At the LDA level, InB3N4 (#25) (remark: doubtful: it includes the strain energy of another functional's geometry) shows a formation energy from the elements of -0.33 eV/atom.

At the GGA-PBEsol level, WAl (#65) shows a mean atomic volume of 15.1 Å3/atom.

According to GGA-PBE, ordered Na0.5Li0.5H (#123) ((001) plane strained biaxially by +1%) has a m_h* (harmonic average over directions) of 0.706 m0, a ΔE vs. the undeformed cell of 0.444 meV per atom and an average in-plane stress (σ_xx + σ_yy)/2 (tensile > 0) of 0.606 GPa.

At the HSE06@PBE level, Li8BaSrB4O12 (#65) shows a calculated E_g^dir of 5.734 eV.

According to PET-OMAD-S (machine-learned potential), Cd5S4Se (R3m) has a mean atomic volume of 25.4 Å3/atom.

At the GGA-PBEsol level, a sheet of BiAsTa2O4S4 (remark: doubtful) shows an electron affinity χ of 4.07 eV.

At the HSE06+D3(BJ) level, LiBiO3 (R-3c) (at 8 GPa) shows a calculated E_g^dir of 2.118 eV. Measurements on LiBiO3 (Pccn) at ambient pressure find an optical gap of 1.63 eV (diffuse reflectance).

According to MACE-MPA-0 (machine-learned potential), Cd2ZnS3 (I-4m2) has a mean atomic volume of 24.1 Å3/atom.

At the PBE+U level, CsMnInF6 (#74) shows a magnetic moment of 0.00 μ_B/atom.

At the PET-OMat-S (machine-learned potential) level, MoCo8Ni (#156) shows a formation energy from the elements of 0.08 eV/atom.

According to PET-OMat-S (machine-learned potential), SrTi2Si2 (#164) has a formation energy from the elements of -0.20 eV/atom.

According to r²SCAN, TiPtS4 (#10) (remark: doubtful: it includes the strain energy of another functional's geometry) has a formation energy from the elements of -0.88 eV/atom.

According to r²SCAN, GaBNSb (#25) has a density of states N(E) averaged over approximately E_F ± 0.2 eV of 0.284 states/eV per atom.

At the GW (G0W0 from PBEsol) level, Cu2InGaO4 (#164) ((0001) plane strained biaxially by +2.4%) shows a calculated VBM–CBM gap of 1.32 eV.

At the PBE+D3(BJ) level, elemental selenium (#152) shows a ρ_calc of 5.409 g cm⁻³, an average nearest-neighbor distance of 2.445 Å, a unit-cell edge length a of 4.045 Å, a c of 5.134 Å and a mean distance between the selenium site and the 2 closest atoms of 2.445 Å. When it is measured, the density is 4.79 g/cm³ (α, blue, hexagonal, 293 K) and a = 4.364, c = 4.959 Å (hexagonal, 299 K, X-ray diffraction).

According to GGA-PBE, Co (Fm-3m) has a magnetic moment of 1.65 μ_B/atom. When it is measured, the saturation moment per atom is 1.7 μB (close-packed cubic).

According to GGA-PBEsol, CsLuS2 (#194) ((0001) plane strained biaxially by +1.5%) has a mean atomic volume of 27.3 Å3/atom.

At the GGA-PBE level, B8 FeO (P63/mmc) shows a magnetic moment of 0.00 μ_B/atom.

According to PBE0, aluminum orthotantalate (#119) has a calculated VBM–CBM gap of 4.48 eV.

At the PET-OMAD-S+D3(BJ) (machine-learned potential) level, SnSi4C5 (P3m1) shows a formation energy from the elements of 0.00 eV/atom.

At the BLYP level, ordered Sc0.5In0.5N (#8) (under uniaxial strain of -0.75% in the [010] direction) shows a calculated VBM–CBM gap of 1.25 eV.

At the PET-MAD-S 1.6 (machine-learned potential) level, In2GaN3 (#156) shows a Voigt–Reuss–Hill shear modulus of 64.06 GPa, an E_VRH of 168.2 GPa, an elastic stiffness constant C11 of 249.5 GPa, an elastic stiffness constant C12 of 102.0 GPa, an elastic stiffness constant C13 of 85.03 GPa and an elastic stiffness constant C33 of 304.3 GPa.

According to PET-OMat-S+D3(BJ) (machine-learned potential), ordered Mg0.5Zn0.5Se (#156) (under uniaxial strain of +2.25% in the [11-20] direction) has a ΔE vs. the undeformed cell of 2.011 meV per atom and a uniaxial stress (tension positive) of 1.165 GPa.

According to PET-OMat-S (machine-learned potential), MoIrSiGe (#25) has a compression modulus of 209 GPa.

According to GGA-PBEsol, Au5In (Pmm2) has a ρ_calc of 17.11 g cm⁻³, an average nearest-neighbor distance of 2.853 Å, a unit-cell edge length a of 3.074 Å, a unit cell dimension b of 4.680 Å, a c of 14.84 Å and a mean distance between the gold site and the 12 closest atoms of 2.923 Å.

At the GGA-PBEsol level, LiCo3O6 (#12) ((001) plane strained biaxially by -2%) shows a mean atomic volume of 9.4 Å3/atom.

According to PET-OMAD-S (machine-learned potential), rhombohedral BiAlO3 (R3c) (at 2.5 GPa, started as P1) has an enthalpy relative to the R3c phase of 0.000 meV per atom.

According to rev-vdW-DF2, ordered Sn0.25Ge0.75Se (#6) (under uniaxial strain of -1% in the [100] direction) has a ΔE vs. the undeformed cell of 0.231 meV per atom and a uniaxial stress (tension positive) of -0.235 GPa.

At the r²SCAN level, copper(I) chromite (#12) shows a maximum site-projected spin moment of 2.841 μ_B. In the lab, CuCrO2 (R-3m) shows an ordered moment of 2.8 μB (for Cr, give or take 0.2, the largest moment of an elliptical helix, at 5 K, by neutron diffraction, on a single crystal).

According to PET-OMAD-S (machine-learned potential), CrB-type HfAl has a mean atomic volume of 18.5 Å3/atom.

At the GGA-PBE level, NbTi3O8 (#25) ((010) plane strained biaxially by +2.4%) (remark: doubtful) shows a density of states N(E) averaged over approximately E_F ± 0.4 eV of 0.340 states/eV per atom.

According to r²SCAN, Fe6NiO8 (#2) has a magnetic moment of 0.08 μ_B/atom.